Calculated properties

Q: What does vdW-DF-C09 give for Ni2GeO4F2 in Pnma?
A: The density of states within about 0.4 eV of the Fermi level is 0.335 states/eV per atom, the spin polarisation near the Fermi level is 42.77 % and the largest spin moment on one atom is 0.743 μB.

Task: estimate the DFT-PBE result for Tl2CdGeTe4 in I-42m (-1% uniaxial strain along [001]) (remark: without LO-TO splitting).
Answer: top optical phonon 206 cm-1

Task: estimate the HSE03 result for LiHV2O6 in R3 (on the lattice of LiHNb2O6).
Answer: calculated band gap 3.48 eV

Task: estimate the rVV10 result for ZnGeS2 in P4/nmm (at p = 2 GPa).
Answer: volume 22.5 Å³/atom

Task: estimate the PET-OMAD-S (machine-learned potential) result for Pb5STe4 in I4/mmm.
Answer: energy of formation -0.38 eV/atom

Q: What does rVV10 give for CdSnO2 in P4/nmm?
A: The volume is 17.1 Å³/atom.

Task: estimate the MACE-MPA-0 (machine-learned potential) result for GeSiO4 in C2 ((010) in-plane biaxial strain of +3%, no out-of-plane cell relaxation).
Answer: energy relative to the unstrained cell 8.383 meV/atom and mean in-plane stress, positive in tension 2.746 GPa

Task: estimate the DFT-PBEsol result for Se in P3121.
Answer: elastic constant C13 28.63 GPa, elastic constant C33 103.4 GPa, elastic constant C44 38.30 GPa, Poisson's ratio (Hill average) 0.224, transverse speed of sound in a polycrystal 1.897 km/s and elastic Debye temperature 216.6 K
Experimentally, it has a C13 of 20.2 GPa (at room temperature, on a single crystal), a C33 of 83.6 GPa (single crystal), a C44 of 14.9 GPa (hexagonal, single crystal, 300 K), a Poisson's ratio of 0.27 (from measured elastic constants, ultrasonic) and a Debye temperature of 152.5 K (compiled low-temperature limit). Experimentally, Se (amorphous) has a transverse speed of sound of 0.96 km/s (290 K).

Task: estimate the DFT-HSE06 result for ScY2AlN4 in P-42m.
Answer: calculated band gap 1.99 eV

Q: What does PET-OMAD-S (machine-learned potential) give for In2GaS3 in P-3m1?
A: The lowest optical phonon at the zone centre (negative if imaginary) is 59.08 cm⁻¹.

Task: estimate the PBE+D3(BJ) result for Ga2TeSe in Cm.
Answer: calculated smallest direct gap 0.502 eV
Experiment gives GaTe0.5Se0.5 (alloy, monoclinic, C2/m) a band gap of 1.8 eV (nanostructure, photoluminescence).

Q: What does DFT (LDA) give for AlPS4 in P222?
A: The energy relative to the P-42c structure is 28.03 meV/atom.